Calculated properties

We ran r²SCAN on CaSn3 [P4mm] and found that its formation energy is -0.36 eV/atom. Experimentally, CaSn3 (Pm-3m) has a formation enthalpy of -179.9 kJ/mol (powder, 298 K, experimental value quoted from Kubaschewski and Villa).

When Y3ZnGa12 [#123] is calculated with r²SCAN, the formation energy is -0.36 eV/atom.